Calculated properties

Within GGA-PBEsol, rhombohedral Mg1 Pb4 Se4 Te1 [R3m] is found to have a mass density of 7.740 g cm⁻³, a mean nearest-neighbour (NN) spacing of 2.978 Å, a cell length a of 4.278 Å, a length of lattice vector c of 52.66 Å and a Mg-site bond length averaged over the 6 nearest neighbours of 2.898 Å.
YGe [F-43m] was studied in GGA-PBEsol, where its formation energy equals 0.16 eV per atom.
TiSn2NbSe8 [P3m1] was studied in r2SCAN meta-GGA, where its DOS within ~0.4 eV of E<sub>F</sub> equals 0.282 states/eV per atom.
Within HSE06+D3, triclinic C<sub>2</sub>H<sub>5</sub>N<sub>11</sub>O<sub>2</sub> [P-1] (external pressure of 4.5 GPa) is found to have a cell volume per atom of 8.8 Å³/atom. When C2H5N11O2 (P-1) at ambient pressure is measured, the volume is 10.44 Å³/atom (153 K, diffraction).
monoclinic Ge3 O8 Sn1 [C2/m] ([100] axis strained uniaxially by -2%) was studied in r2SCAN meta-GGA, where its cell volume per atom equals 9.9 Å³/atom.
trigonal Ni2 O6 Sr1 [P-31m] (using the SrPt<sub>2</sub>O<sub>6</sub> cell parameters) was studied in HSE06 hybrid DFT, where its calculated VBM–CBM gap equals 0.00 eV.
trigonal Pt3 S1 Se4 Te1 [P3m1] was studied in DFT-LDA (remark: doubtful: it relaxed to a cell whose proportions differ from the given one's by over 8%), where its formation energy equals -0.42 eV per atom.
AuP3O8 [C2/m] was studied in DD-r2SCANH, where its calculated E<sub>g</sub>^dir equals 6.682 eV and its median photon energy of the optical transitions equals 15.73 eV.
trigonal Mo1 S7 Te1 W3 [P3m1] was studied in r2SCAN meta-GGA (remark: doubtful: it includes the strain energy of another functional's geometry), where its formation energy equals -0.78 eV per atom.
Within DFT-LDA, TaIr7 [Fm-3m] is found to have a DOS within ~0.2 eV of E<sub>F</sub> of 0.812 states/eV per atom.
Within HSE06 hybrid DFT, rhombohedral Ag<sub>3</sub>AsO<sub>4</sub> (silver orthoarsenate) [R3c] ([11-20] axis strained uniaxially by -1%) is found to have a calculated E<sub>g</sub>^dir of 1.411 eV. When unstrained Ag3AsO4 (P-43n) is measured, the band gap is 1.55 eV (powder, diffuse reflectance).
Sr3Mg2Ag2Sb4 [P-3m1] was studied in PET-MAD-S 1.6 (machine-learned potential), where its cell volume per atom equals 29.4 Å³/atom.